antifluorite Na2Te | r2SCAN meta-GGA | volume: 32.0 Å³ per atom [expt.: volume 32.42 Å³/atom (diffraction)]
LaZn (space group Pm-3m), on the lattice of LaCd | WC | density of states within about 0.2 eV of the Fermi level: 1.176 states/eV per atom | mean Fermi velocity: 3.554 10⁵ m/s
ε-TiH2, P = 6 GPa | DFT-LDA | volume: 6.6 Å³ per atom [expt.: TiH2 (I4/mmm) at ambient pressure: volume 7.25 Å³/atom (diffraction)]
antifluorite Mg2Sn | SCAN | volume: 25.7 Å³ per atom [expt.: volume 25.80 Å³/atom (diffraction)]
LiMgPdSn (space group F-43m) | DFT-LDA | energy of formation: -0.64 eV per atom
xenotime-type LuAsO4, at the lattice parameters of LuVO4 | DFT (PBEsol) | mean electron mass: 0.40 electron masses
In3AlSb4 (space group P-4m2) | PET-OMAD-S (machine-learned potential) | volume: 33.1 Å³ per atom
tetragonal LaC2 (space group I4/mmm), (001) biaxial strain, ε = +2.4% | DFT (PBEsol) | density of states within about 0.2 eV of the Fermi level: 0.347 states/eV per atom | mean Fermi velocity: 7.173 10⁵ m/s | Drude plasma energy (mean over directions): 5.594 eV | Drude plasma energy (in the basal plane): 5.095 eV | Drude plasma energy (along c): 6.478 eV | resistivity times mean free path, ρλ (mean over directions): 12.68 10⁻¹⁶ Ω m²
half-Heusler LiAlGe | DFT (PBEsol) | calculated band gap: 0.00 eV
RbO3Br (space group R3m) | GW (G0W0 from PBE) | calculated smallest direct gap: 6.362 eV
Al4AsP3 (space group P-43m) | PET-OMat-S+D3(BJ) (machine-learned potential) (remark: doubtful) | mean lattice thermal conductivity at 300 K: 49.07 W/(m K) | mean lattice thermal conductivity at 300 K with a single isotope of each element: 49.07 W/(m K)
AlB2-type HfB2, uniaxially strained by -2.4% along [0001] | r2SCAN meta-GGA | resistivity at 300 K: 4.9 μΩ cm [expt.: unstrained HfB2 (hexagonal, P6/mmm): resistivity 8.8 μΩ cm (298 K)]